Calculated properties

compound, symmetry, method, remark, result, observed
Ag, Fm-3m, EAM (force field), -, volume 17 Å³ per atom, "volume 17.05 Å³/atom (293 K, diffraction)"
orthorhombic C2N2Se3, "Pnma, No. 62", r2SCAN+D4, -, calculated smallest direct gap 2.232 eV, -
tetragonal YMnRuGe2, "I-4m2, No. 119", r2SCAN+SOC, -, net moment 0.6 μB per atom, -
triclinic Na2CuAsO4, "P1, No. 1", MACE-MPA-0 (machine-learned potential), doubtful, energy of formation -1.5 eV per atom, -